Compound & Space group & System & measured & Theory & Remark & Volume [Å^3/atom] \\
\hline
Sc4Bi2SeS & I-4m2 & - & - & DFT-r2SCAN & - & 23.3 \\
Pd3Au2Ga2 & C2/m & - & - & HSE12s & - & 16.1 \\
Ga2S2Te & R-3m & under biaxial strain of -1% in the (0001) plane & - & r2SCAN+D3(BJ) & - & 21.1 \\
MoCo3Si5 & P3m1 & - & - & PET-OMat-S (machine-learned potential) & - & 13.3 \\
CdCoF5 & Immm & non-spin-polarized & - & DFT-r2SCAN & - & 13.3 \\
Mg4La4CdAg3In4 & P-43m & - & - & PET-OMat-S (machine-learned potential) & - & 25.5 \\
NaAgBaFeV2O8 & P3m1 & - & - & DFT-PBEsol & - & 12.6 \\
C20H14N4 & P-1 & pressurized to 6 GPa & C20H14N4 (P-1) at ambient pressure: volume 10.10 Å³/atom (150 K, diffraction) & rVV10 & - & 7.8 \\
Sr4Zn & I4/mmm & +2.4% biaxial strain in the (100) plane & - & DFT-PBEsol & - & 43.6 \\
VPd5Te & P4/mmm & - & - & CHGNet 0.3.0 (machine-learned potential) & - & 17.2 \\
Pd2NiIn & P4/mmm & - & - & DFT-PBEsol & - & 14.7 \\
ZrPt6Cu & P4/mmm & at 4 GPa & - & DFT-r2SCAN & - & 15.1 \\
Sc2Hf2CoIrCu2 & P-4m2 & - & - & PET-OMat-S (machine-learned potential) & - & 16.7 \\
K2Na2PoSe & P4/nmm & - & - & DFT-PBEsol & - & 32.4 \\
AlBNAs & P3m1 & - & - & DFT-r2SCAN & - & 13.0 \\
CoAl2 & I4/mmm & - & - & SCAN & doubtful: a missing or small moment may come from starting with too little spin, or none & 12.5 \\
Sr4Sn3Si & Pmm2 & -1.5% [001] uniaxial strain & - & DFT-r2SCAN & - & 32.9 \\
Fe2Ni & Immm & under biaxial strain of +2% in the (010) plane & - & DFT-r2SCAN & doubtful: it relaxed to a cell whose proportions differ from the given one's by over 8% & 11.6 \\
double perovskite Ba2MgWO6 & Fm-3m & - & volume 13.35 Å³/atom (diffraction) & DFT-r2SCAN & - & 13.4 \\
NpNi2Ge2 & P4/mmm & +1.5% [001] uniaxial strain & - & SevenNet-l3i5 (machine-learned potential) & - & 16.3 \\
CrB-type VB & - & -3% [010] uniaxial strain & unstrained VB (Cmcm): volume 9.43 Å³/atom (diffraction) & DFT-r2SCAN & - & 8.8 \\
CaLaCuSSe2 & Cmcm & - & - & DFT-PBEsol & - & 23.0 \\
KVSe2 & P6_3/mmc & - & - & SG4 & - & 20.7 \\
Ba3As2P & P-62m & - & - & rMS-RPBEl & - & 36.1 \\